* alpha-Al₄SiC₄: r2SCAN meta-GGA compression modulus 180 GPa; vs experiment: bulk modulus 182 GPa (powder, 295 K, energy-dispersive synchrotron X-ray diffraction to 6 GPa)
* hexagonal KNbSe₂ (P6₃/mmc, hexagonal): r²SCAN+rVV10 compression modulus 67 GPa
* triclinic Hg₃WO₆ (P-1, triclinic): r²SCAN+rVV10 compression modulus 63 GPa
* Zn5TeSe4 (I-4): r2SCAN meta-GGA compression modulus 62 GPa
* 2H-AgGaO2 (P63/mmc): r2SCAN meta-GGA compression modulus 160 GPa; vs experiment: AgGaO2 (3-layer polytype, R-3m): bulk modulus 169 GPa (powder, synchrotron XRD to 9.7 GPa)
* tetragonal Zr₃GeO₈ (I-42m, tetragonal): r2SCAN meta-GGA compression modulus 219 GPa
* orthorhombic Cd₂AsI (Pna2₁, orthorhombic): r²SCAN+rVV10 compression modulus 31 GPa
* 2H-LiTaS₂: r²SCAN+rVV10 compression modulus 95 GPa
* monoclinic K₂Mg₂O₃ (P2₁/c, monoclinic): r2SCAN meta-GGA compression modulus 75 GPa
* rhombohedral ScInSe₂ (R-3m, rhombohedral): r²SCAN+rVV10 compression modulus 48 GPa
* orthorhombic CaCdSe₂ (Pmn2₁, orthorhombic): r²SCAN+rVV10 compression modulus 43 GPa
* cubic Fe₆Sn₂₃ (Fm-3m, cubic): r2SCAN meta-GGA compression modulus 56 GPa
* hexagonal Ba₃SrNb₂O₉ (P6₃/m, hexagonal): r2SCAN meta-GGA compression modulus 90 GPa
* orthorhombic Y₄Ga₃Ge (Pmm2, orthorhombic): r2SCAN meta-GGA compression modulus 76 GPa
* MgSc2O4 (Fd-3m): r²SCAN+rVV10 compression modulus 159 GPa
* monoclinic BaSn₂Bi (Cm, monoclinic): r2SCAN meta-GGA compression modulus 29 GPa
* monoclinic BaMn₂O(PO₄)₂ (C2, monoclinic): r²SCAN+U compression modulus 66 GPa
* orthorhombic Sr₂ZnGeSi₂ (Pmm2, orthorhombic): r²SCAN+rVV10 compression modulus 59 GPa
* Ga2V3O8 (C2/c): r²SCAN+U compression modulus 169 GPa
* tetragonal BaPbCl₂F₂ (P4/nmm, tetragonal): r²SCAN+rVV10 compression modulus 55 GPa
* InOF (Fddd): r2SCAN meta-GGA compression modulus 159 GPa
* rhombohedral SrBON (R-3c, rhombohedral): r2SCAN meta-GGA compression modulus 96 GPa
* orthorhombic manganese gallium oxide (MnGa₂O₄) (Imma, orthorhombic): r2SCAN meta-GGA compression modulus 194 GPa
* tetragonal La₄Cu₂O (I4/mmm, tetragonal): r2SCAN meta-GGA compression modulus 63 GPa
* monoclinic NiMnV₄O₁₂ (C2, monoclinic): r²SCAN+U compression modulus 62 GPa
* CaAu2In (P63/mmc): r2SCAN meta-GGA compression modulus 77 GPa
* tetragonal La₂ZnO₂ (I4/mmm, tetragonal): r2SCAN meta-GGA compression modulus 57 GPa
* cubic V₃H₄ (Fd-3m, cubic): r2SCAN meta-GGA compression modulus 145 GPa
* CaCd2Se2S (Cmc21): r²SCAN+rVV10 compression modulus 49 GPa
* Ta4Nb2C5 (C2/m): r2SCAN meta-GGA compression modulus 272 GPa
* monoclinic Ni₂AlP (P2₁/c, monoclinic): r2SCAN meta-GGA compression modulus 163 GPa
* β-Ti₃Au: r²SCAN+rVV10 compression modulus 149 GPa